GW (G0W0@PBE) run on alpha-CaF₂, +6.75% shear strain between [001] and [110] finished: calculated minimum direct energy gap = 10.87 eV; vs observed: unstrained CaF2 (Fm-3m): smallest direct gap 12.1 eV (far-UV reflectance)
DFT (LDA) run on ordered AlSe₀.₅S₀.₅ [P-6m2], -0.75% biaxial strain in the (0001) plane finished: calculated minimum direct energy gap = 2.265 eV
PBE+D3 run on Sb₂SSeI₂, two-dimensional (2D) nanosheet, -3% biaxial strain in its plane finished: calculated minimum direct energy gap = 1.804 eV
DFT-PBEsol run on Ga₂CdS₄ [Fd-3m], +2.4% uniaxial strain along [001], other dimensions held finished: calculated minimum direct energy gap = 1.405 eV; vs observed: unstrained Ga2CdS4 (thiogallate, I-4): smallest direct gap 3.25 eV (300 K, forbidden transition, optical)